First-principles data

* double perovskite LiLa2SbO6, (010) slab, 8.6 Å thick layer: r2SCAN E_vac − E_CBM 2.98 eV
* Fe5AgGe2 (space group Pn-3m), distant dopant pair: MGGAC DOS near E_F (about ±0.4 eV) 0.657 states/eV per atom, near-E_F spin polarization -54.10 %, M_tot per cell 26.97 μB, largest local magnetic moment (spin contribution) 2.879 μB
* Pd12Ag3Ge (space group P4/mmm), neutral Ge-on-Ag antisite (site 2 of 2), 32-atom cell, from the pure elements: r2SCAN+SOC (remark: doubtful: it includes the strain energy of another functional's geometry) formation enthalpy -1.73 eV
* ordered In0.8Ga0.2N (space group I-4), carbon-on-nitrogen substitution (next to 4 In), site fraction 1/15: HSE12 calculated largest eigenvalue gap in the neighborhood of the Fermi level 0.658 eV, calculated E_LUMO − E_HOMO 0.658 eV, M_tot per cell 1 μB, largest local magnetic moment (spin contribution) 0.482 μB; vs observed: In0.8Ga0.2N (alloy, P63mc): band gap 0.98 eV (film, 10 K, photoluminescence)
* HfPd5In4 (space group P4/mmm), neutral antisite hafnium on the palladium sublattice (site 2 of 3), supercell size: 40 atoms, reference: pure elements: PBEsol formation enthalpy 1.37 eV
* HfTiSnS6 (space group R3): r2SCAN+D3(BJ) (remark: without LO-TO splitting) maximum zone-center phonon frequency (no LO-TO splitting) 343 cm⁻¹
* Sn2OF5 (space group C2/m), bromine-on-oxygen substitution, site fraction 1/4: r2SCAN energy of substitution 4.70 eV
* wurtzite lithium bromide (space group P63mc), (10-10) slab, 10.7 Å thick layer: HSE06 IP 7.88 eV
* Ba2HfMoO6 (space group Fm-3m): r2SCAN DOS near E_F (about ±0.4 eV) 0.280 states/eV per atom, near-E_F spin polarization 99.31 %, largest local magnetic moment (spin contribution) 1.236 μB
* Sn3TeSe8 (space group R-3m), isolated sheet, 1 layer thick: rVV10 calculated minimum vertical band gap 0.812 eV
* RhCuZn6 (space group Pmm2), neutral Rh vacancy, 32-atom cell, from the pure elements: r2SCAN+SOC (remark: doubtful: it includes the strain energy of another functional's geometry) formation enthalpy 1.71 eV
* Sb4Te3 (space group R-3m), chromium-on-antimony substitution (3-fold site), site fraction 1/16: r2SCAN calculated E_LUMO − E_HOMO 0.000 eV
* Sc2Ti2BiSb (space group I4mm), neutral Sb vacancy, 30-atom cell: MS-B86bl DOS near E_F (about ±0.4 eV) 1.148 states/eV per atom
* MgNiSi (space group Pnma), (010) slab, 11.9 Å thick layer: MS-B86bl DOS near E_F (about ±0.2 eV) 0.406 states/eV per atom
* Th2S2SeH2 (space group R-3m), isolated sheet, 3 ML: r2SCAN+D3(BJ) IP 7.43 eV
* SrMnF6 (space group R-3m), (11-20) surface, 3.6 Å film: PBEsol+U largest local magnetic moment (spin contribution) 2.854 μB
* Ti3Co (space group Imm2), (100) surface, 4.3 Å film: PBEsol DOS near E_F (about ±0.2 eV) 1.351 states/eV per atom, near-E_F spin polarization -2.82 %, largest local magnetic moment (spin contribution) 0.479 μB
* CaW2B6 (space group Immm), neutral nitrogen in an interstitial position, supercell size: 27 atoms, reference: pure elements: HSE06 (remark: doubtful: it includes the strain energy of another functional's geometry) formation enthalpy 1.43 eV
* Pt2Ag (space group P2/m): r2SCAN+SOC DOS near E_F (about ±0.4 eV) 0.880 states/eV per atom
* Cu2Ge3O8 (space group C2/m), (110) slab, 9.7 Å thick layer: SevenNet-l3i5 (machine-learned potential) (remark: not the ground state) specific surface energy 0.79 J/m^2
* RbTe (space group Pbam), neutral tellurium interstitial, Te-rich environment, 32 atoms per supercell: r2SCAN formation enthalpy 0.79 eV
* Hf18Zr6N11F (space group Cm): r2SCAN+D3(BJ)-ATM DOS near E_F (about ±0.4 eV) 0.579 states/eV per atom
* WRu2Pt (space group P4/mmm): r2SCAN-L DOS near E_F (about ±0.4 eV) 0.591 states/eV per atom
* Ni3Ga2Al (space group P-3m1), (10-10) slab, 10.5 Å thick layer: r2SCAN+rVV10 specific surface energy 1.99 J/m^2
* La2RhAl4Ge2 (space group I4/mmm), (100) slab, 8.5 Å thick layer: PET-OMAD-S (machine-learned potential) specific surface energy 1.15 J/m^2
* Ti3GaC (space group Pm-3m), neutral carbon monovacancy, supercell size: 40 atoms, reference: pure elements: PET-OMat-S (machine-learned potential) formation enthalpy 2.23 eV
* Ag2GeTe3 (space group Cmc21), (010) slab, 3.8 Å thick layer: PBEsol E_vac − E_CBM 4.03 eV
* Sr2CoCuP2 (space group P-6m2), (11-20) slab, 7.8 Å thick layer: HSE06 (remark: doubtful: it includes the strain energy of another functional's geometry) specific surface energy 0.51 J/m^2
* BaLa2FeS5 (space group I4/mcm), neutral barium monovacancy, 36 atoms/cell: r2SCAN+rVV10 M_tot per cell 18 μB, largest local magnetic moment (spin contribution) 3.493 μB
* ordered GaSe0.375S0.625 (space group P1), neutral antisite sulfur on the selenium sublattice (site 1 of 3), 32 atoms/cell: HSE06+D3(BJ) calculated largest eigenvalue gap in the neighborhood of the Fermi level 2.167 eV, calculated E_LUMO − E_HOMO 2.167 eV
* Ti2RhNiSb2 (space group R3m), phosphorus-on-antimony substitution (next to 3 Ni, 1 Rh and 6 Ti), site fraction 1/8: TASK near-E_F spin polarization 60.73 %, M_tot per cell 3.976 μB, largest local magnetic moment (spin contribution) 1.421 μB
* Sn3Ge5SeTe7 (space group P1), Sb substituting for Te (site 2 of 7), 1 in 14: HSE06 calculated largest eigenvalue gap in the neighborhood of the Fermi level 0.332 eV, calculated E_LUMO − E_HOMO 0.000 eV